Simulation summary

compound	space group	system	method	remark	result	experiment
ordered In0.5Ga0.5P0.5As0.5	R3m	-	GFN1-xTB (tight binding)	-	volume 24.4 A^3/atom	-
SrO	P4/nmm	-	PBEsol+D3(BJ)	doubtful	harmonic average of the effective mass of holes over crystal directions 1.414 mₑ	-
YScAl2O6	P-3m1	(10-10) in-plane biaxial strain of +1.2%	DFT-r2SCAN	-	volume 11.2 A^3/atom	-
BaSrTi2O6	P4mm	-	PET-OMAD-S (machine-learned potential)	-	volume 12.2 A^3/atom	-
InF3	R-3c	under 10 GPa	AM05	without LO-TO splitting	highest Γ-point phonon frequency 564 cm⁻¹	-
NbVO5	Cm	(001) in-plane biaxial strain of +1.6%	DFT-PBEsol	-	unit-cell parameter a 12.50 Å; cell length b 3.760 Å; unit-cell parameter c 3.924 Å; theoretical density 4.032 g/cm3; mean nearest-neighbour (NN) spacing 1.781 Å; shortest bond length from Nb to its first coordination sphere 1.797 Å	-
trigonal Te	P3221	-	DFT (LDA)	without LO-TO splitting	highest Γ-point phonon frequency 125 cm⁻¹	highest zone-centre phonon 141 cm⁻¹ (Raman at room temperature)
TiSiC2	P3m1	(0001) in-plane biaxial strain of +1%	PET-OMat-S (machine-learned potential)	-	volume 12.0 A^3/atom	-
LaLuAl2O6	P-3m1	-	PBE0@PBE	-	calculated bandgap energy 5.81 eV	-
InGaSnO5	P2/m	-	DFT-PBE	-	ΔHf -1.68 eV atom⁻¹	-
NiBi2SnO6	R3	-	PBEsol0	-	maximum local spin moment 1.717 μB	-
SnSiGe2	Pm	-1% uniaxial strain along [001]	DFT-PBEsol	-	unit-cell parameter a 7.161 Å; cell length b 4.123 Å; unit-cell parameter c 9.958 Å; theoretical density 4.949 g/cm3; mean nearest-neighbour (NN) spacing 2.455 Å; shortest bond length from Sn to its first coordination sphere 2.593 Å	-